Formula  Symmetry  System  Method  Remark  ΔEf [eV atom⁻¹]  experiment
BP  P63/mmc  sheet, 1 layer  rev-vdW-DF2  -  0.08  -
NbTi2Zr2N5  No. 12  -  DFT-PBE  -  -1.58  -
YScAlN3  C2/c  -  PET-OMat-S (machine-learned potential)  -  -1.47  -
fluorite CdF2  Fm-3m  -  DFT-PBE  -  -2.18  formation enthalpy -690 kJ/mol (298 K)
HfTaSe4  P2/m  -  PBE+D3(BJ)  -  -1.04  -
Mo3SnW4S16  No. 187  -  PBE+D3(BJ)  -  -0.77  -
Li2ZnCl4  Fd-3m  -  SCAN  doubtful: it includes the strain energy of another functional's geometry  -1.79  -
ZnCd3Te2Se2  Cmm2  -  DFT (LDA)  -  -0.45  -
MoWSe2Te2  No. 31  2D sheet, 1-layer  r2SCAN+rVV10  doubtful: it includes the strain energy of another functional's geometry  -0.32  -
Bi3SbS3Te3  Pm  -  PET-MAD-S 1.6+D3(BJ) (machine-learned potential)  -  -0.36  -
Sn3SiGe2  No. 44  -  PET-OMAD-S (machine-learned potential)  -  0.09  -
YLuSc2O6  R3  -  MACE-MPA-0 (machine-learned potential)  -  -3.69  -
Ge7Sn3  No. 44  -  r2SCAN+rVV10  doubtful: it includes the strain energy of another functional's geometry  0.04  -
rocksalt BiY  -  -  DFT-PBE  doubtful: it includes the strain energy of another functional's geometry  -0.91  formation enthalpy -44 kcal/mol (NaCl type)
MoW3STe7  No. 6  -  DFT-PBEsol  doubtful: it includes the strain energy of another functional's geometry  -0.18  -
B5P3As2  No. 44  -  PET-OMat-S (machine-learned potential)  -  -0.24  -
Al2Ga3In3As8  No. 6  -  PET-OMat-S (machine-learned potential)  -  -0.31  -
alpha-quartz GeO2  -  -  WC  doubtful: it includes the strain energy of another functional's geometry  -1.62  formation enthalpy -550 kJ/mol (298 K, thermochemical tables)
α-GaLiO2  No. 166  -  DFT-PBE  doubtful: it includes the strain energy of another functional's geometry  -1.96  -
OsSr2H6  No. 225  -  DFT-PBEsol  -  -0.64  -
Al2Ge2O7  No. 15  -  DFT-PBEsol  -  -2.33  -
AlInS3  No. 161  -  DFT (LDA)  doubtful: it includes the strain energy of another functional's geometry  -0.96  -
Al4In4AsN7  No. 156  -  PET-OMat-S (machine-learned potential)  -  -0.45  -
Sc2AlInN4  Cm  -  DFT (LDA)  doubtful: it includes the strain energy of another functional's geometry  -1.47  -